{"compound": "In3Ga3S2Te4", "space_group": "Cm", "method": "r2SCAN+D3(BJ)", "calculated min. direct gap [eV]": 1.157}
{"compound": "YLuAl2O6", "space_group": "P-3m1", "system": "ε_[1-100] = +2%, uniaxial", "method": "HSE", "calculated min. direct gap [eV]": 5.641}
{"compound": "B1 BaS", "method": "mBEEF", "calculated min. direct gap [eV]": 3.106, "experiment": "smallest direct gap = 3.94 eV (NaCl type, single crystal, 2 K, direct gap at X point)"}
{"compound": "Ga6AlPSb6", "space_group": "Imm2", "system": "-2% (001) biaxial strain", "method": "HSE", "calculated min. direct gap [eV]": 0.999, "hole conductivity effective mass (directional harmonic mean) [m0]": 0.187, "energy difference ΔE with respect to the unstrained lattice [meV/atom]": 7.102, "mean in-plane stress (negative in compression) [GPa]": -2.119}
{"compound": "Cu3TaS3Te", "space_group": "R3m", "system": "ε_[1-100] = +1%, uniaxial", "method": "rev-vdW-DF2", "calculated min. direct gap [eV]": 2.167}
{"compound": "hexagonal La2O3", "method": "r²SCAN", "calculated min. direct gap [eV]": 4.392, "experiment": "La2O3 (C-form, Ia-3): optical gap = 5.6 eV (film, onset of strong absorption, UV absorption edge)"}
{"compound": "β-InSe", "system": "uniaxial ε_[0001] = +2%, ε⊥ = 0", "method": "evGW@r2SCAN", "calculated min. direct gap [eV]": 1.687, "experiment": "InSe (P63/mmc): band gap = 1.34 eV (as the energy of the lowest free exciton, at 17 K, by optical absorption, on a single crystal)"}
{"compound": "B8 BeSe", "system": "P = 8 GPa", "method": "HSE", "calculated min. direct gap [eV]": 3.425, "hole conductivity effective mass (directional harmonic mean) [m0]": 0.377, "experiment": "BeSe (zincblende, F-43m) at ambient pressure: smallest direct gap = 5.5 eV (direct gap at zone centre)"}
{"compound": "LaYSiN2O2", "space_group": "P3m1", "system": "constrained to the LaYCN2O2 lattice", "method": "DD-r2SCANH", "calculated min. direct gap [eV]": 2.477}
{"compound": "C2H2BClF3N", "space_group": "P-1", "system": "P = 1.5 GPa", "method": "r2SCAN+D3(BJ)-ATM", "calculated min. direct gap [eV]": 5.015}
{"compound": "Al7P5As2", "space_group": "R3m", "method": "GW (G₀W₀@PBEsol)", "calculated min. direct gap [eV]": 2.855}
{"compound": "Hf2S3Se", "system": "sheet", "method": "HSE", "calculated min. direct gap [eV]": 1.794, "hole conductivity effective mass (directional harmonic mean) [m0]": 0.234}
{"compound": "Ga2Al3BAs6", "space_group": "Cm", "system": "+1.2% (010) biaxial strain", "method": "HSE", "calculated min. direct gap [eV]": 1.262}
{"compound": "Ca3MgW4O16", "space_group": "C2", "method": "HSE", "calculated min. direct gap [eV]": 4.932}
{"compound": "LaCsSeTe", "space_group": "R3m", "method": "HSE", "calculated min. direct gap [eV]": 2.882, "Voigt–Reuss–Hill shear modulus [GPa]": 16.39, "VRH Young's modulus [GPa]": 41.35, "C11 [GPa]": 53.25, "C12 [GPa]": 16.38, "C13 [GPa]": 17.65}
{"compound": "Cs2Na2NiPdSe4", "space_group": "Pmm2", "method": "BLYP", "calculated min. direct gap [eV]": 0.558}